tetragonal CrTaO₄(110) surface (I4₁md), 4.6 Å thick layer by r²SCAN → largest on-site spin moment 2.341 Bohr magnetons
tetragonal BaFe₂As₂ by PBEsol → formation energy from the elements -0.61 eV atom⁻¹
cristobalite-type GeO₂(001) surface (P4₁2₁2), 9.0 Å thick layer by PBEsol+D3(BJ) → calculated minimum vertical band gap 1.978 eV; vs experiment: bulk GeO2 (rutile, P42/mnm): band gap = 4.68 eV (10 K, optical absorption)
rock-salt InN(001) surface (Fm3̄m), 14.0 Å thick layer by r2SCAN+D4 → mean density of states in a window of roughly ±0.2 eV centred on EF 0.108 states/eV per atom
Ni, film, in (110) orientation,, ~7 Å thick by PBE → electron work function 4.47 eV
cubic ordered ZnSe₀.₂₅S₀.₇₅ (P4̄3m) by PW91 (remark: doubtful: it includes the strain energy of another functional's geometry) → mixing energy relative to ZnS and ZnSe in the F4̄3m structure 8.380 meV atom⁻¹
hexagonal NbSi₂(0001) surface, 11.0 Å thick layer by PBEsol → avg. NN distance rNN 2.572 angstrom, extent of the slab's atomic coordinates along the surface normal 8.826 angstrom, closest atom–atom distance 2.544 angstrom
HfZrO4 (Pmmn), (010) surface, 5.4 Å film by PET-MAD-S 1.6 (machine-learned potential) → surface energy σ 1.98 J m⁻²